Calculated properties

Q: What does BEEF-vdW give for Mo3S3Se2Te (P3m1) (+0.8% uniaxial strain along [1-100])?
A: The volume is 21.7 Å³ per atom.

Q: What does r2SCAN meta-GGA give for InAl3Sb4 (Amm2)?
A: The volume is 30.9 Å³ per atom.

Q: What does DFT (PBEsol) give for orthorhombic In4NP2As (Pmm2)?
A: The volume is 23.1 Å³ per atom.

Q: What does SevenNet-0 (machine-learned potential) give for MgSc2CSn (P4/mmm)?
A: The volume is 18.2 Å³ per atom.

Q: What does r2SCAN meta-GGA give for hexagonal KTaO2 (P6_3/mmc)?
A: The volume is 12.5 Å³ per atom.

Q: What does r2SCAN+SOC give for rhombohedral In3BAsSb3 (R3m)?
A: The volume is 29.2 Å³ per atom.

Experimentally, MgCrO4 (Cmcm) has a volume of 11.78 Å³/atom (diffraction).
Task: estimate the r2SCAN meta-GGA result for orthorhombic magnesium chromate(VI) (Cmcm).
Answer: volume 12.1 Å³ per atom

Q: What does MACE-MPA-0+D3(BJ) (machine-learned potential) give for LiNbO3-type zinc metagermanate (R3c)?
A: The volume is 9.7 Å³ per atom.

Q: What does PET-MAD-S 1.6 (machine-learned potential) give for trigonal InAl5AsSb5 (P3m1) ((11-20) in-plane biaxial strain of +1.5%)?
A: The volume is 29.9 Å³ per atom.

Task: estimate the DFT (PBEsol) result for orthorhombic CdZn2S3 (Cmc2_1).
Answer: volume 20.9 Å³ per atom

When unstrained CsF (Fm-3m) is measured, the volume is 27.11 Å³/atom (diffraction).
Q: What does rSCAN give for rock-salt CsF (Fm-3m) (-0.8% uniaxial strain along [001])?
A: The volume is 27.0 Å³ per atom.

Task: estimate the PET-OMAD-S (machine-learned potential) result for orthorhombic Ga2AlPN2 (Imm2).
Answer: volume 13.7 Å³ per atom

Q: What does DFT (PBEsol) give for tetragonal InAl4Sb5 (I-4m2) ((001) in-plane biaxial strain of -0.8%)?
A: The volume is 29.9 Å³ per atom.

Task: estimate the GFN1-xTB (tight binding) result for orthorhombic Si2CN4 (Aea2).
Answer: volume 14.3 Å³ per atom

Q: What does r2SCAN+D3(BJ) give for monoclinic Nb2ZnCl6 (C2/m)?
A: The volume is 20.6 Å³ per atom.

Task: estimate the r2SCAN+D3(BJ)-ATM+SOC result for rhombohedral In4Al3Sb7 (R3m).
Answer: volume 32.2 Å³ per atom

When unstrained BaZrO3 (Pm-3m) is measured, the volume is 14.73 Å³/atom (diffraction).
Task: estimate the rigid-ion Morse (force field) result for cubic BaZrO3 (Pm-3m) (+1% uniaxial strain along [001]).
Answer: volume 14.9 Å³ per atom

Experiment gives CuI (F-43m) a volume of 29.08 Å³/atom (diffraction).
Task: estimate the DFT (PBEsol) result for γ-copper monoiodide.
Answer: volume 26.2 Å³ per atom

Q: What does r2SCAN meta-GGA give for Ni4Au (R-3m) (at 6 GPa)?
A: The volume is 11.9 Å³ per atom.

Task: estimate the HSE06 hybrid DFT result for SrLaBiS (R3m).
Answer: volume 32.4 Å³ per atom

Task: estimate the DFT (PBEsol) result for rhombohedral MgZn3Se4 (R3m).
Answer: volume 23.2 Å³ per atom

Task: estimate the HSE06 hybrid DFT result for tetragonal Rb2H2S (I4/mmm).
Answer: volume 23.9 Å³ per atom

Task: estimate the mBEEF result for ScTiW4 (F-43m).
Answer: volume 17.3 Å³ per atom

Task: estimate the HSE06 hybrid DFT result for Sn4SiGe5 (R3m) (at 1 GPa).
Answer: volume 26.8 Å³ per atom

Task: estimate the r2SCAN meta-GGA result for rhombohedral Sc2Ru3Pt (R-3m).
Answer: volume 16.4 Å³ per atom

Q: What does DFT-LDA give for tetragonal VGeAs (I4mm)?
A: The volume is 14.1 Å³ per atom.

Q: What does optPBE-vdW give for monoclinic TaNbPt10 (C2/m)?
A: The volume is 16.1 Å³ per atom.

In the lab, CsNbO3 (P21/c) shows a volume of 18.67 Å³/atom (diffraction).
Q: What does r2SCAN meta-GGA give for rhombohedral cesium metaniobate (R3m)?
A: The volume is 15.4 Å³ per atom.

Task: estimate the BEEF-vdW result for cubic ScPtPdIn (F-43m).
Answer: volume 18.2 Å³ per atom

Task: estimate the r2SCAN meta-GGA result for tetragonal Mg2ScSn (P4/mmm) (P = 4 GPa).
Answer: volume 20.4 Å³ per atom

Q: What does BEEF-vdW give for hexagonal ZnWN2 (P6_3mc)?
A: The volume is 10.9 Å³ per atom.

Task: estimate the PET-MAD-S 1.6 (machine-learned potential) result for rhombohedral Al7P2As3Sb2 (R3m).
Answer: volume 24.0 Å³ per atom